Simulation summary

AgBiSF2 [Cmcm, no. 63] by r²SCAN+D3(BJ) => calculated widest band gap in the vicinity of the Fermi level 2.483 eV, calculated electronic gap between occupied and empty levels 2.483 eV
CaBi2TiO6 [R3] by DFT-HSE06 => calculated widest band gap in the vicinity of the Fermi level 4.192 eV, calculated electronic gap between occupied and empty levels 4.192 eV
Al2Se5 [C2/m, no. 12] by r²SCAN+D3(BJ) => calculated widest band gap in the vicinity of the Fermi level 1.556 eV, calculated electronic gap between occupied and empty levels 1.556 eV
SrSnHf2O6 [R3], neutral O vacancy (next to 2 Hf and 1 Sn), 30-atom cell by sX-LDA (remark: doubtful) => calculated widest band gap in the vicinity of the Fermi level 1.826 eV
tetragonal zircon bismuth orthovanadate [I41/amd, no. 141], S atom occupying an O lattice site (S_O), 1 in 24 by r²SCAN-L => calculated widest band gap in the vicinity of the Fermi level 2.516 eV, calculated electronic gap between occupied and empty levels 2.516 eV
Rb2TeO2F4 [I4/m, no. 87], Sr atom occupying a Rb lattice site (Sr_Rb), 1 in 8 by DFT-r2SCAN => calculated widest band gap in the vicinity of the Fermi level 3.705 eV, calculated electronic gap between occupied and empty levels 0.000 eV
VTaO4 [P2/c, no. 13] by TPSSh (remark: doubtful) => calculated widest band gap in the vicinity of the Fermi level 1.531 eV
Y2ScN3 [Cmc21], neutral Cu interstitial, 36-atom cell by DFT-HSE06 => calculated widest band gap in the vicinity of the Fermi level 1.523 eV, calculated electronic gap between occupied and empty levels 0.000 eV
Ba3SrTa2O9 [P63/m], neutral Sr-on-Ba antisite (12-fold site), 30-atom cell by DD-r²SCANH => calculated widest band gap in the vicinity of the Fermi level 6.673 eV, calculated electronic gap between occupied and empty levels 6.673 eV
B4N3P [Amm2, no. 38], neutral vacant B site (Va_B) (next to 2 N), 64-atom cell by DFT-HSE06 => calculated widest band gap in the vicinity of the Fermi level 1.766 eV, calculated electronic gap between occupied and empty levels 0.000 eV
Cd2SeTe [P3m1, no. 156], Mg atom occupying a Cd lattice site (Mg_Cd) (next to 1 Se and 3 Te), 1 in 16 by DFT-PBEsol => calculated widest band gap in the vicinity of the Fermi level 0.231 eV, calculated electronic gap between occupied and empty levels 0.231 eV
K2CdN12 [C2/m, no. 12] by DFT-HSE06 => calculated widest band gap in the vicinity of the Fermi level 4.317 eV, calculated electronic gap between occupied and empty levels 4.317 eV
BeZnTe2 [Pmc21, no. 26], neutral vacant Te site (Va_Te) (site 1 of 2), 32-atom cell by DFT-r2SCAN => calculated widest band gap in the vicinity of the Fermi level 1.970 eV, calculated electronic gap between occupied and empty levels 1.970 eV
gittinsite (CaZrSi2O7), Ge atom occupying a Si lattice site (Ge_Si), 1 in 6 by RS-DDH => calculated widest band gap in the vicinity of the Fermi level 7.737 eV, calculated electronic gap between occupied and empty levels 7.737 eV
In7AlP2As6 [Pmm2, no. 25], Sb atom occupying a P lattice site (Sb_P) (next to 4 In), 1 in 4 by CAM-B3LYP => calculated widest band gap in the vicinity of the Fermi level 3.043 eV, calculated electronic gap between occupied and empty levels 3.043 eV
hexagonal chromium disilicide, Nb atom occupying a Si lattice site (Nb_Si), 1 in 18 by DFT-HSE06 => calculated widest band gap in the vicinity of the Fermi level 0.353 eV, calculated electronic gap between occupied and empty levels 0.000 eV; vs experiment: undoped CrSi2 (C40, P6222): band gap 0.35 eV (thermal gap, resistivity and Hall effect)
H2FePO5 [C2/c, no. 15], N atom occupying an O lattice site (N_O) (next to 2 H), 10% N by evGW@r²SCAN (remark: not the ground state; doubtful) => calculated widest band gap in the vicinity of the Fermi level 2.332 eV
InAl2B2As5 [Cm, no. 8], Cd atom occupying an Al lattice site (Cd_Al) (site 2 of 2), 1 in 6 by DFT-HSE06 => calculated widest band gap in the vicinity of the Fermi level 0.290 eV, calculated electronic gap between occupied and empty levels 0.000 eV
CsHPtF6 [C2, no. 5], neutral vacant F site (Va_F) (site 3 of 3), 36-atom cell by HISS (remark: doubtful) => calculated widest band gap in the vicinity of the Fermi level 3.510 eV
Mg3Cd2Zn3Se8 [Pm], Cl substituting for Se (site 7 of 8), 1 in 16 by DFT-HSE06 => calculated widest band gap in the vicinity of the Fermi level 1.934 eV, calculated electronic gap between occupied and empty levels 0.000 eV
K2NaTlI4 [P2/m, no. 10], Se atom occupying an I lattice site (Se_I) (next to 3 K, 2 Na and 1 Tl), 1 in 16 by PBE0 => calculated widest band gap in the vicinity of the Fermi level 2.654 eV, calculated electronic gap between occupied and empty levels 1.832 eV, net spin magnetization integrated over the cell 1 μB, largest on-site spin moment 0.408 μB
zinc telluride [F-43m, no. 216], W atom occupying a Zn lattice site (W_Zn), 1 in 16 by DFT-HSE06 => calculated widest band gap in the vicinity of the Fermi level 1.168 eV, calculated electronic gap between occupied and empty levels 1.168 eV; vs experiment: undoped ZnTe (cubic, F-43m): band gap 2.2 eV (298 K)
Zn4HfSnO8 [P2/m], N substituting for O (next to 2 Sn and 2 Zn), 1 in 16 by r²SCAN+D3(BJ)-ATM => calculated widest band gap in the vicinity of the Fermi level 1.411 eV, calculated electronic gap between occupied and empty levels 0.525 eV
Al2SiO5 [Pnnm], Ga substituting for Si, 1 in 4 by DFT-HSE06 => calculated widest band gap in the vicinity of the Fermi level 3.979 eV, calculated electronic gap between occupied and empty levels 2.555 eV, net spin magnetization integrated over the cell 1 μB, largest on-site spin moment 0.597 μB; vs experiment: undoped Al2SiO5 (andalusite, Pnnm): band gap 9.2 eV (300 K, normal-incidence specular reflectance)
Cd4Zn2SeTe5 [P1, no. 1], Al atom occupying a Cd lattice site (Al_Cd) (site 3 of 4), 1 in 8 by DFT-PBEsol => calculated widest band gap in the vicinity of the Fermi level 0.335 eV, calculated electronic gap between occupied and empty levels 0.000 eV
rhombohedral barium titanium oxide [R3m, no. 160], Si atom occupying a Ti lattice site (Si_Ti), 7.14% Si by DD-RSH-CAM => calculated widest band gap in the vicinity of the Fermi level 5.263 eV, calculated electronic gap between occupied and empty levels 5.263 eV; vs experiment: undoped BaTiO3 (perovskite, P4mm): band gap 3.3 eV (approximate)
Ga2TeSe [P-6m2], Sb substituting for Te, 1 in 8 by HSEsol (remark: doubtful) => calculated widest band gap in the vicinity of the Fermi level 0.331 eV, net spin magnetization integrated over the cell 0.499 μB, largest on-site spin moment 0.108 μB; vs experiment: GaTe0.5Se0.5 (alloy, monoclinic, C2/m): band gap 1.8 eV (nanostructure, photoluminescence)
InAl3B2As6 [P1, no. 1] by r²SCAN+D3(BJ)-ATM => calculated widest band gap in the vicinity of the Fermi level 0.217 eV, calculated electronic gap between occupied and empty levels 0.217 eV
K2HfH6 [P-62m, no. 189] by r²SCAN+SOC => calculated widest band gap in the vicinity of the Fermi level 4.142 eV, calculated electronic gap between occupied and empty levels 4.142 eV
wurtzite-derived Zn2PN3, Co atom occupying a P lattice site (Co_P), 1 in 6 by optPBE-vdW (remark: doubtful) => calculated widest band gap in the vicinity of the Fermi level 1.123 eV; vs experiment: undoped Zn2PN3 (Cmc21): band gap 3.7 eV (powder, diffuse reflectance)
Be3ZnS2Se2 [Cmm2, no. 35], neutral Zn self-interstitial (Zn_i), 32-atom cell by DFT-HSE06 => calculated widest band gap in the vicinity of the Fermi level 1.944 eV, calculated electronic gap between occupied and empty levels 1.944 eV
TiVO4 [P21/m, no. 11], Br atom occupying an O lattice site (Br_O) (site 4 of 4), 1 in 16 by HISS (remark: doubtful) => calculated widest band gap in the vicinity of the Fermi level 3.373 eV